YSc<sub>4</sub>In<sub>3</sub>N<sub>8</sub> in Pm, +1% biaxial strain in the (001) plane | HSE06 | computed E<sub>gap</sub>: 2.3 eV
ilmenite-type magnesium metasilicate, +3% biaxial strain in the (0001) plane | HSE06+D3(BJ)-ATM | computed E<sub>gap</sub>: 7.1 eV; vs expt.: unstrained MgSiO3 (enstatite, Pbca): band gap = 8.8 eV (300 K, normal-incidence specular reflectance)
Li8ZrO6 in R-3 | PBE | computed E<sub>gap</sub>: 4.9 eV
chalcopyrite BeSiAs<sub>2</sub> | GLLB-SC | computed E<sub>gap</sub>: 1.7 eV
PtAu in R-3m, -0.8% biaxial strain in the (0001) plane | PBE | computed E<sub>gap</sub>: 0.0 eV; vs expt.: unstrained Au0.5Pt0.5 (alloy): band gap = 0 eV (metallic, no gap)
Fe<sub>5</sub>Mo<sub>3</sub> in Im-3m, +2.4% biaxial strain in the (111) plane | PBE | computed E<sub>gap</sub>: 0.0 eV
h-magnesium oxide, at 16 GPa | GW (G₀W₀@PBE) | computed E<sub>gap</sub>: 6.4 eV; vs expt.: MgO (Fm-3m) at ambient pressure: band gap = 7.6 eV
manganese(II) iodide in P4/mmm | LDA (remark: not the ground state) | computed E<sub>gap</sub>: 0.0 eV; vs expt.: MnI2 (P-3m1): band gap = 4.4 eV (film, 1 layer, scanning tunnelling microscopy and spectroscopy)